Calculated properties

| crystal | space group | case | functional | theoretical band gap [eV] | lab value |
|---|---|---|---|---|---|
| lithium lanthanum zirconium selenide Li2La2Zr3Se10 | #139 | at p = 4 GPa | PBE | 0.0 | - |
| PbSnO3 (lead metastannate) | #38 | - | PBE | 1.0 | PbSnO3 (Fd-3m): band gap 2.8 eV (powder, UV-vis diffuse reflectance) |
| MgCd3O4 | P3m1 | -1% uniaxial strain along [0001] | GLLB-SC | 1.5 | - |
| tetragonal PbTiO3 | P4mm | -0.8% uniaxial strain along [001] | GW (G₀W₀@PBE) | 3.4 | - |
| lead scandium zirconium oxide PbSc2ZrO6 | #121 | - | PBE | 2.7 | - |
| HfO2 (hafnium dioxide) | #137 | +2.25% biaxial strain parallel to (001) | HSE06@PBE | 6.2 | unstrained HfO2 (phase not stated): band gap 5.8 eV (approximate) |
| NbZrO4 | P-4m2 | -1.5% biaxial strain in the (110) plane | LAK | 0.0 | - |
| Ga2AsBi | #115 | constrained to the In2AsBi lattice | rSCAN | 0.0 | - |
| Cs2CdSeSO6 | #166 | R-3m ordering, 100% unlike pairs | PBE0 | 5.6 | - |
| Ca2Mg2OF6 | #59 | biaxially strained by +2% in the (001) plane, cell otherwise fixed | HSE06@PBE | 6.3 | - |
| BaHBr | P4/nmm | - | HSE06@PBE | 4.2 | - |
| tin platinum sulfide SnPtS4 | - | atomically thin sheet, ε_biax = +1.2% in plane | HSE06@PBE | 2.2 | - |
| cubic cesium lead tribromide | - | +0.75% biaxial strain parallel to (001) | AM05 | 1.7 | - |
| magnesium cadmium zinc sulfide MgCdZn2S4 | #156 | P3m1 ordering, 10% unlike pairs | HSE06@PBE | 2.6 | - |
| BaNi2GeAs | #12 | -2% axial strain in the [010] direction | PBE | 0.0 | - |
| β-sodium bisulphate | - | - | PBE | 5.5 | - |